Calculated properties

When W5Ta [P4/mmm] (-2% biaxial strain in the (001) plane) is calculated with DFT (r2SCAN), the atomic volume is 15.9 Å³ per atom.
When PbSiP2 [P3m1] (-3% biaxial strain in the (0001) plane) is calculated with optB88-vdW, the atomic volume is 25.8 Å³ per atom.
We ran DFT (r2SCAN) on Cs2PdS2 [Cmc21] and found that its atomic volume is 30.4 Å³ per atom.
We ran DFT (LDA) on NpSbTe [P4/nmm] and found that its atomic volume is 25.7 Å³ per atom.
When ordered GaTe₀.₅Se₀.₅ [#164] is calculated with r2SCAN+D3(BJ), the atomic volume is 27.4 Å³ per atom.
We ran SevenNet-l3i5 (machine-learned potential) on SnTe [#194] (initialized in the NiAs-type phase) and found that its atomic volume is 33.4 Å³ per atom. When SnTe (Fm-3m) is measured, the volume is 31.11 Å³/atom (diffraction).
We ran MACE-MPA-0 (machine-learned potential) on MoFe4Au [F-43m] (-1% biaxial strain in the (001) plane) and found that its atomic volume is 12.6 Å³ per atom.
We ran DFT-PBEsol on Sc₄PSeS₂ [#74] (Imma configuration, 46% heteroatomic pairs) and found that its atomic volume is 18.0 Å³ per atom.
We ran DFT (r2SCAN) on Mo₄NiGaS₈ [#216] and found that its atomic volume is 17.3 Å³ per atom.
When W₂PtCo₂Si₄ [#156] is calculated with DFT-PBEsol, the atomic volume is 14.4 Å³ per atom.
When Pd4Cu3Ge [I4/mmm] (+1.2% biaxial strain in the (001) plane) is calculated with DFT-PBEsol, the atomic volume is 13.4 Å³ per atom.
We ran MACE-MPA-0+D3(BJ) (machine-learned potential) on KAlSe₂ [#122] (8 GPa) and found that its atomic volume is 22.9 Å³ per atom.
We ran DFT (LDA) on Mg₂CdH₆ [#225] and found that its atomic volume is 8.7 Å³ per atom.
We ran r2SCAN-L on Li₂MgY₃S₆ [#12] (remark: doubtful: the cell isn't fully relaxed) and found that its atomic volume is 19.5 Å³ per atom.
We ran hybrid DFT (HSE06) on Ca₂ScAsO₆ [#225] and found that its atomic volume is 11.4 Å³ per atom.
We ran r2SCAN+D3(BJ)-ATM on C₅H₁₀N₁₀O₂ [#2] (1 GPa) and found that its atomic volume is 9.5 Å³ per atom. Experiment gives C5H10N10O2 (P-1) at ambient pressure a volume of 10.41 Å³/atom (100 K, diffraction).
When SrCoZnGa₂ [#123] is calculated with revTPSS, the atomic volume is 19.0 Å³ per atom.
We ran DFT (r2SCAN) on ordered Sc₁.₅Ga₀.₅N [#194] and found that its atomic volume is 14.3 Å³ per atom.
We ran rev-vdW-DF2 on GaSCl [#38] and found that its atomic volume is 26.2 Å³ per atom.
We ran DFT (r2SCAN) on GaB₃N₃As [#156] and found that its atomic volume is 9.2 Å³ per atom.
When B₄As₃P [#215] is calculated with GFN1-xTB (tight binding), the atomic volume is 12.8 Å³ per atom.
When MgIrCuZn [#47] is calculated with DFT-PBEsol, the atomic volume is 13.6 Å³ per atom.
We ran DFT (LDA) on PtNi₂Ge₄ [#166] and found that its atomic volume is 14.7 Å³ per atom.
We ran optB86b-vdW on ordered K₀.₅Na₀.₅AlGe [#99] (8 GPa) and found that its atomic volume is 20.0 Å³ per atom.
When Ni₃Ga [#139] is calculated with OFR2, the atomic volume is 11.0 Å³ per atom.
We ran DFT-PBEsol on SnCu₂SbBi₂ [#8] and found that its atomic volume is 23.9 Å³ per atom.
We ran DFT-PBEsol on PtO₂ [#205] (under biaxial strain of +1.2% in the (111) plane) and found that its atomic volume is 10.0 Å³ per atom.
We ran DFT-PBEsol on ordered In₂.₅Ga₀.₅Te₄ [#82] (under uniaxial strain of -3% in the [001] direction) and found that its atomic volume is 31.3 Å³ per atom.
When Cr3Si-type Nb₃Al (3 GPa) is calculated with DFT (r2SCAN), the atomic volume is 17.1 Å³ per atom.
When NiAgCu₂ [#10] (under biaxial strain of +1% in the (100) plane) is calculated with SevenNet-0 (machine-learned potential), the atomic volume is 13.3 Å³ per atom.
We ran DFT (r2SCAN) on TeSe3O [P1] (+4.5% uniaxial strain along [010]) (remark: doubtful: the cells may differ in a second way, such as a distortion that only some of them made, so their differences needn't come from the stated change) and found that its atomic volume is 28.3 Å³ per atom.
When Si4CGe3 [P3m1] is calculated with optB88-vdW, the atomic volume is 19.1 Å³ per atom.